{"formula": "CsNbB₂O₆", "sg": "No. 31", "case": "on the r2SCAN structure", "xc": "HISS", "theoretical smallest direct band-gap energy Eg,dir [eV]": 5.91}
{"formula": "ZrSiO4", "sg": "I41/amd", "xc": "r2SCAN", "volume per atom [Å³ per atom]": 10.9, "measured": "volume = 10.88 Å³/atom (diffraction)"}
{"formula": "ThOSe", "sg": "No. 129", "xc": "revTPSS", "theoretical energy band gap [eV]": 0.75, "measured": "band gap = 1.65 eV (single crystal, single-crystal optical absorption)"}
{"formula": "monazite-type SrSeO₄", "case": "on the r2SCAN structure", "xc": "DD-r2SCANH with spin-orbit coupling", "theoretical smallest direct band-gap energy Eg,dir [eV]": 8.18}
{"formula": "Fe₃Al₂Si₃O₁₂ garnet", "xc": "rVV10", "volume per atom [Å³ per atom]": 9.9, "measured": "volume = 9.57 Å³/atom (293 K, diffraction)"}
{"formula": "Ba₂GdInTe₅", "sg": "No. 36", "xc": "PBE0", "volume per atom [Å³ per atom]": 37.2, "measured": "volume = 35.32 Å³/atom (153 K, diffraction)"}
{"formula": "ThCr2Si2-type BaPd2As2", "sg": "I4/mmm", "xc": "vdW-DF2", "volume per atom [Å³ per atom]": 24.2}
{"formula": "Ba6BiB3S12", "sg": "P21/c", "xc": "HSE06", "theoretical energy band gap [eV]": 3.49}
{"formula": "tetragonal TlS", "sg": "No. 140", "xc": "MS2", "volume per atom [Å³ per atom]": 26.1, "measured": "volume = 25.76 Å³/atom (diffraction)"}
{"formula": "Cs₂In₂(Te₄O₁₀)(TeO₃)₂", "sg": "No. 2", "xc": "LDA", "a-axis length [Å]": 5.748, "cell length b [Å]": 7.589, "lattice constant c [Å]": 11.027, "interaxial angle alpha [degrees]": 78.93, "interaxial angle β [degrees]": 89.51, "γ [degrees]": 69.63}
{"formula": "TiCl₄", "sg": "No. 14", "xc": "MS2", "a-axis length [Å]": 10.187, "cell length b [Å]": 6.817, "lattice constant c [Å]": 10.212, "interaxial angle β [degrees]": 102.33}
{"formula": "Y₂Mo₄O₁₅", "sg": "No. 14", "case": "on the r2SCAN structure", "xc": "r2SCAN0", "theoretical smallest direct band-gap energy Eg,dir [eV]": 5.90}
{"formula": "fergusonite SmNbO₄", "xc": "revPBE+D3", "high-frequency dielectric constant ε∞": 4.74}
{"formula": "orthorhombic LaScO₃", "sg": "No. 62", "xc": "vdW-DF3-opt2", "a-axis length [Å]": 5.786, "cell length b [Å]": 8.071, "lattice constant c [Å]": 5.665, "measured": "a = 5.794, b = 8.095, c = 5.678 Å (295 K, on the paper's own axes)"}
{"formula": "KH₃Se₂O₆", "sg": "No. 60", "xc": "SCAN", "E_form [eV atom⁻¹]": -1.13, "measured": "formation enthalpy = -1329.1 kJ/mol (polycrystal, 298.15 K, solution calorimetry)"}
{"formula": "BaTe₄O₉", "sg": "No. 15", "case": "on the r2SCAN+rVV10 structure", "xc": "r2SCAN", "high-frequency dielectric constant ε∞": 4.21}
{"formula": "La₃CuGeSe₇", "sg": "No. 173", "case": "on the r2SCAN+rVV10 structure", "xc": "CAM-B3LYP", "theoretical energy band gap [eV]": 4.78, "measured": "band gap = 2.0 eV (hexagonal, approximate value)"}
{"formula": "chalcostibite CuSbS2", "sg": "Pnma", "xc": "PBE+D3", "highest zone-centre mode frequency (LO/TO splitting included) [cm^-1]": 347}
{"formula": "GaN", "xc": "r2SCAN+D4", "B0 [GPa]": 202, "measured": "bulk modulus = 188 GPa (hexagonal)"}
{"formula": "Na₃Li(SO₄)₂·6H₂O", "sg": "No. 161", "xc": "AM05", "a-axis length [Å]": 8.499, "lattice constant c [Å]": 30.570, "measured": "a = 8.44, c = 30.19 Å"}
{"formula": "Hf₃Ge₂", "sg": "No. 127", "xc": "r2SCANh", "a-axis length [Å]": 7.108, "lattice constant c [Å]": 3.707, "measured": "a = 7.06, c = 3.72 Å (U3Si2 type)"}
{"formula": "γ-CuBr", "sg": "No. 216", "xc": "LAK", "orientation-averaged shear modulus G [GPa]": 11.3, "polycrystalline elastic modulus E [GPa]": 31.2, "aggregate Poisson's ratio": 0.385, "C11 [GPa]": 54.7, "C12 [GPa]": 40.5, "C13 [GPa]": 40.5, "measured": "C11 = 43.5 GPa, C12 = 34.9 GPa"}
{"formula": "2H-WSe2", "sg": "P63/mmc", "xc": "B3LYP", "remark": "it relaxed far from the starting structure", "a-axis length [Å]": 3.361, "lattice constant c [Å]": 22.481, "measured": "a = 3.282, c = 12.96 Å (2H hexagonal, quoted from earlier work)"}
{"formula": "Mg₂Si", "sg": "No. 225", "xc": "r2SCANh", "remark": "of the electrons alone, at long wavelengths", "refr. index": 3.48, "n_max − n_min": 0.000, "measured": "refractive index = 4 (at 550 nm, approximate value)"}